DFT results

At the PBE level, ordered MgSe₀.₂₅Te₀.₇₅ [P3m1] (biaxially strained by +0.5% in the (0001) plane) shows a lattice constant a of 4.542 Å, a lattice parameter c of 14.62 Å, a crystal density of 3.555 g cm⁻³, a mean nearest-neighbor separation of 2.732 Å, a minimum distance from Se to its nearest neighbors of 2.589 Å and a maximum first-shell bond length around selenium of 2.700 Å.
At the PBEsol level, MnS₂ (manganese disulfide) [Fd3̄m] (uniaxial ε_[111] = +1.5%, ε_⊥ = 0) shows a net spin moment of 0.9 Bohr magnetons per atom.
According to r2SCAN0+D4, NaNdS2 [R-3m] (+1% biaxial strain in the (0001) plane) has a largest local magnetic moment (spin contribution) of 2.991 μB.
At the PBE+D3(BJ) level, ordered MoSe₁.₅Te₀.₅ [P3m1] (biaxially strained by -2.25% in the (0001) plane) shows a lattice constant a of 3.256 Å, a lattice parameter c of 13.09 Å, a crystal density of 7.686 g cm⁻³, a mean nearest-neighbor separation of 2.549 Å, a minimum distance from Mo to its nearest neighbors of 2.513 Å and a maximum first-shell bond length around molybdenum of 2.696 Å.
In experiments on NaNiF3 (Cmcm), the volume is 11.26 Å³/atom (293 K, diffraction). At the MACE-MPA-0 (machine-learned potential) level, CaIrO3-type sodium nickel fluoride shows a cell volume per atom of 12 Å3/atom.
Experiment gives Mg0.5Zn0.5O (alloy, P63mc) a band gap of 4.5 eV (film). According to PBEsol0, ordered Mg₀.₅Zn₀.₅O [P4̄m2] (biaxially strained by -3% in the (001) plane) has a calculated minimum direct band gap of 4.414 eV.
At the PBE+D3(BJ) level, ordered SbCl₀.₅Br₂.₅ [Amm2] (lattice fixed to that of Ru₂ClBr₅) shows a mean nearest-neighbor separation of 2.733 Å and an average distance from the Sb site to its 6 nearest neighbors of 2.755 Å.
At the r2SCAN+D3(BJ) level, ordered MoS₀.₇₅SeTe₀.₂₅ [Cm] (uniaxial strain ε = -0.8% along [010]) shows a lattice constant a of 26.57 Å, a lattice constant b of 3.253 Å, a lattice parameter c of 5.683 Å, a crystal density of 6.392 g cm⁻³, a mean nearest-neighbor separation of 2.469 Å and a minimum distance from Se to its nearest neighbors of 2.517 Å.
At the PBEsol level, ordered SnSe₀.₅Te₀.₅ [Pmc2₁] shows a crystal density of 6.540 g cm⁻³, a mean nearest-neighbor separation of 2.839 Å, a lattice constant a of 4.289 Å, a lattice constant b of 6.324 Å, a lattice parameter c of 8.313 Å and an average distance from the Sn site to its 6 nearest neighbors of 3.135 Å.
According to HSE06@PBE, ordered Sn₀.₇₅Ge₀.₂₅O₂ [C2/m] (biaxially strained by +2% in the (001) plane) has a calculated E_gap of 2.4 eV.
According to PBE, a sheet of SnGeSe2 (+1% uniaxial strain along a shortest lattice vector) has a lowest ω_opt(Γ) (< 0 if imaginary) of 58.96 cm-1.
At the MACE-MPA-0 (machine-learned potential) level, ScBi₂FeO₆ [R3] (uniaxial strain ε = -1.2% along [0001]) shows a cell volume per atom of 14 Å3/atom.
At the r²SCAN level, Ga₂AlAsSb₂ [P3m1] (biaxially strained by +0.5% in the (0001) plane) shows a cell volume per atom of 27 Å3/atom.
At the MACE-MPA-0+D3(BJ) (machine-learned potential) level, Hg3S2Te [C2] (C2 order with 13% unlike pairs) shows an energy per atom referenced to the C2-ordered phase with 27% unlike pairs of -1.606 meV/atom.
According to PBEsol, L12 trititanium aluminide has a mean density of states in a window of roughly ±0.2 eV centred on E_F of 0.941 states/eV per atom and a mean Fermi velocity ⟨v_F⟩ of 2.364 10⁵ m/s.
According to AM05, GePb₃ [P4̄m2] has a cell volume per atom of 37 Å3/atom.
At the r²SCAN level, Cd₂CrPO₆ [Cmcm] shows a net spin moment of 0.0 Bohr magnetons per atom.
According to r²SCAN, VW₂N₃ [Amm2] (under +6.75% shear between [010] and [100]) has a mean nearest-neighbor separation of 2.095 Å, a minimum distance from N to its nearest neighbors of 2.076 Å and a maximum first-shell bond length around nitrogen of 2.234 Å.
According to revTPSS, HfCoSi [F-43m] (-2.25% biaxial strain in the (110) plane) has a net spin moment of 0.3 Bohr magnetons per atom.
According to LDA, Sn₂HfSiO₈ [Cmm2] (remark: doubtful: it includes the strain energy of another functional's geometry) has a ΔE_f of -2.7 eV/atom.
At the rigid-ion Morse (force field) level, GeSi₂O₆ [C2] (uniaxial strain ε = +3% along [100]) shows a cell volume per atom of 14 Å3/atom.
According to AM05, MgZr₂As₃Cl [P4/mmm] has a cell volume per atom of 22 Å3/atom.
At the rev-vdW-DF2 level, NbRu₂ [Fd3̄m] shows a mean density of states in a window of roughly ±0.2 eV centred on E_F of 1.229 states/eV per atom.
According to rev-vdW-DF2, MoReSn2S8 [Pmm2] (+1% uniaxial strain along [001]) has a cell volume per atom of 21 Å3/atom.